Calculated properties

formula; symmetry; functional; volume per atom [Å³/atom]; experimental value
Cu₂AlS₃; Imm2, #44; r²SCAN; 18.1; -
Tl₃Y(PO₄)₂; P3̄m1, #164; r²SCAN; 16.2; -
BaPtCm₂O₅; P4/mbm, #127; r²SCAN; 14.9; -
C₁₀H₁₀CuN₂O₆P₂; P1̄, #2; r2SCAN+rVV10; 10.2; -
C₆H₁₆I₂N₂Pt; C2/c, #15; r2SCAN+rVV10; 10.6; volume = 10.77 Å³/atom (100 K, diffraction)
BaPdCm₂O₅; P4/mbm, #127; r²SCAN; 14.8; -
Zn2MnPN4; I-42m; r²SCAN; 10.7; -
YZrAu4; P4/mmm; r²SCAN; 19.7; -
MgNiAs₂O₇; P2₁/c, #14; r2SCAN+U; 12.1; -
Ti₅Pd₅Pt₂; C2/m, #12; r²SCAN; 15.4; -
Dy₂Rh₃Sn₅; Cmc2₁, #36; r²SCAN; 20.9; -
Rh₄Pt₃; Imm2, #44; r²SCAN; 14.4; -
C2H5N11O2; P-1; r2SCAN+rVV10; 10.0; volume = 10.44 Å³/atom (153 K, diffraction)
In4Sb3Se; I-42m; r2SCAN+rVV10; 34.5; -
Ca₅CoO₆; C2/m, #12; r2SCAN+U; 13.0; -
Pr2RuOsP2O2; P-4m2; r²SCAN; 17.1; -
SiO₂ (silicon dioxide); Imma, #74; r²SCAN; 18.5; SiO2 (P3221): volume = 12.55 Å³/atom (diffraction)
TmNpO₄; R3̄m, #166; r²SCAN; 12.4; -
K₃Tl₃CdI₈; R3̄m, #166; r2SCAN+rVV10; 44.4; -
PtAuTe3; P21/m; r2SCAN+rVV10; 27.2; -
CaLa₂Te₂; P4/mbm, #127; r2SCAN+rVV10; 32.1; -
V₆O₇F₅; P1, #1; r2SCAN+U; 10.8; -
V₂MnRu; P4/mmm, #123; r²SCAN; 13.3; -
SrAg₄Ga₂; Cmmm, #65; r²SCAN; 20.6; -
CuAg₃; C2/m, #12; r²SCAN; 15.8; -
Ca3Ga2; Immm; r²SCAN; 27.1; -
Tl₂Cu₃RuF₁₂; C2/m, #12; r²SCAN; 15.8; -
KScS₂; P6₃/mmc, #194; r²SCAN; 23.0; KScS2 (R-3m): volume = 22.76 Å³/atom (292 K, diffraction)
BaLaON; Pca21; r²SCAN; 23.4; -
RbCoBr₃; P6₃/mmc, #194; r2SCAN+U+rVV10; 29.0; -
Y₅Bi₂; C2/c, #15; r2SCAN+rVV10; 30.9; -
Cm(CN₂)F; Cmcm, #63; r²SCAN; 12.4; -